Simulation summary

| Compound | Symmetry | Case | Method | Result | experimental value |
|---|---|---|---|---|---|
| Li2BaW2O8 | P21/c | - | r2SCAN | bulk elastic modulus 23 GPa | - |
| molybdenum trioxide (MoO₃) | P4mm, #99 | - | HSE06 | calculated minimum direct band gap 2.05 eV | MoO3 (orthorhombic alpha-MoO3, Pnma): smallest direct gap 3.2 eV (nanostructure, diffuse reflectance spectroscopy) |
| Sc3Rh4In | Im-3m | (110) surface | r2SCAN | surface energy 1.7 J/m^2 | - |
| hexagonal barium titanate | - | - | HSE06 | calculated minimum direct band gap 3.36 eV; calculated Eg (with SOC) 3.36 eV; density 5.92 g/cm^3; ΔE vs. competing phases 5 meV/atom | density 5.8 g/cm³ (hexagonal); BaTiO3 (perovskite): band gap 3.4 eV (thermal gap (electron-hole ionisation enthalpy), extrapolated to 0 K); BaTiO3 (tetragonal, P4mm): smallest direct gap 3.05 eV (single crystal, 298 K, from k^2 extrapolation, optical absorption edge) |